DFT results

Ti3MoSi4 (Pmmm), -1.5% biaxial strain in the (010) plane by r2SCAN meta-GGA → volume 14 Å³ per atom
CdHgS2 (P3m1) by Stillinger-Weber (force field) → volume 25 Å³ per atom
tetragonal TaWCo6 (P4/mmm) by SevenNet-0 (machine-learned potential) → volume 12 Å³ per atom
monoclinic ZrTi6PtSi8 (Pm), +0.75% [001] uniaxial strain by r2SCAN meta-GGA → volume 15 Å³ per atom
orthorhombic CoFe (Cmmm), at 6 GPa by PET-OMat-S (machine-learned potential) → volume 11 Å³ per atom; vs observed: CoFe (Pm-3m) at ambient pressure: volume = 11.66 Å³/atom (diffraction)
cubic Ge5SiN8 (F-43m), -1% (001) biaxial strain by DFT (PBEsol) → volume 10 Å³ per atom
cubic Zn4SeS3 (P-43m) by SCAN → volume 20 Å³ per atom
orthorhombic WMo3S8 (Pmm2), -2.4% (010) biaxial strain by PBE+D3(BJ) → volume 17 Å³ per atom